Calculated properties

HSE06 run on orthorhombic SrGe6N8 (Imm2, no. 44) finished: calculated band gap = 4.18 eV
r²SCAN run on cubic (NH4)2NaRh(NO2)6 (Fm-3, no. 202) finished: calculated band gap = 3.06 eV
HSE06 run on hexagonal CsNiI3 (P63/mmc, no. 194) finished: calculated band gap = 2.59 eV; vs experiment: optical gap = 1.47 eV (powder, diffuse reflectance)
GW (G0W0@r2SCAN) run on triclinic Hf7ZrO16 (P-1, no. 2) finished: calculated band gap = 6.05 eV
HSE06 run on monoclinic Y2RuSn2 (C2/m, no. 12) finished: calculated band gap = 0.00 eV
r²SCAN run on orthorhombic Sr3In3Sn8 (Immm, no. 71) finished: calculated band gap = 0.00 eV
HSE06 run on orthorhombic ZnWO3F2 (Cmcm, no. 63) finished: calculated band gap = 5.06 eV
r²SCAN run on tetragonal UPTe (I4/mmm, no. 139) finished: calculated band gap = 0.00 eV
HSE06 run on tetragonal Cs9AlO4 (I4/mcm, no. 140) finished: calculated band gap = 0.00 eV
HSE06 run on monoclinic CaV(AsO4)2 (C2/m, no. 12) finished: calculated band gap = 3.16 eV
GW (G0W0@r2SCAN) run on rhombohedral GeAs2Se4 (R-3m, no. 166) finished: calculated band gap = 0.80 eV
HSE06 run on triclinic C12H12CdN4O5S (P-1, no. 2) finished: calculated band gap = 3.81 eV
HSE06 run on trigonal RbGaSiO4 (P31c, no. 159) finished: calculated band gap = 5.88 eV
HSE06 run on orthorhombic TiO (Pmm2, no. 25) finished: calculated band gap = 0.00 eV
r2SCAN+rVV10 run on monoclinic C10H14Cl2F5N3Ti (C2/c, no. 15) finished: calculated band gap = 2.17 eV
HSE06 run on monoclinic BaZn2H6 (C2/m, no. 12) finished: calculated band gap = 3.16 eV
r²SCAN run on monoclinic Rh4GeAs3 (Pm, no. 6) finished: calculated band gap = 0.00 eV
HSE06 run on GdMoO4 (I41/amd) finished: calculated band gap = 1.43 eV
HSE06 run on rhombohedral Ni3Mn3S8 (R-3m, no. 166) finished: calculated band gap = 0.00 eV
GW (G0W0@r2SCAN) run on scheelite-type AgTcO4 finished: calculated band gap = 3.04 eV
HSE06 run on monoclinic Rb3HoTm2S6 (C2/m, no. 12) (remark: 4f levels left out) finished: calculated band gap = 3.23 eV
GW (G0W0@r2SCAN) run on NbO2 (I41/a) finished: calculated band gap = 1.00 eV; vs experiment: NbO2 (distorted rutile (tetragonal), I41/a): band gap = 0.76 eV (film, 300 K, spectroscopic ellipsometry and absorption spectroscopy)
HSE06 run on tetragonal LiCoInF6 (P42nm, no. 102) finished: calculated band gap = 4.44 eV
HSE06 run on Ti17O24N6 (C2) finished: calculated band gap = 1.11 eV